Calculations on In5PSb4 in R3m (+3% biaxial strain in the (0001) plane, other dimensions held) with r2SCAN meta-GGA (remark: without LO-TO splitting) yield a highest Γ-point phonon frequency of 284 cm^-1.
With PET-OMAD-S (machine-learned potential), we obtain for ordered Ga₀.₈Al₀.₂Sb in I4̄, no. 82 (remark: without LO-TO splitting) a highest Γ-point phonon frequency of 301 cm^-1.
With DFT (PBEsol), we obtain for LaCuOTe in P4/nmm, no. 129 (remark: without LO-TO splitting) a highest Γ-point phonon frequency of 403 cm^-1.
Calculations on 2H-TaS₂ (uniaxial [112̄0] strain of +1.5%) with BEEF-vdW (remark: without LO-TO splitting) yield a highest Γ-point phonon frequency of 385 cm^-1. When unstrained TaS2 (2H, P63/mmc) is measured, the highest zone-centre phonon is 400 cm⁻¹ (Raman spectroscopy).
Calculations on Nb₂Al in I4/mmm, no. 139 with r2SCAN meta-GGA (remark: without LO-TO splitting) yield a highest Γ-point phonon frequency of 306 cm^-1.
Calculations on YRh₂NiB in P4/mmm, no. 123 with DFT (PBEsol) (remark: without LO-TO splitting) yield a highest Γ-point phonon frequency of 547 cm^-1.
With rVV10, we obtain for Pt₃Se₄Te₂ in P3m1, no. 156 (uniaxial [112̄0] strain of -0.8%) (remark: without LO-TO splitting) a highest Γ-point phonon frequency of 198 cm^-1.
With vdW-DF3-opt2, we obtain for BaMgO2 in P4/nmm (remark: without LO-TO splitting) a highest Γ-point phonon frequency of 539 cm^-1.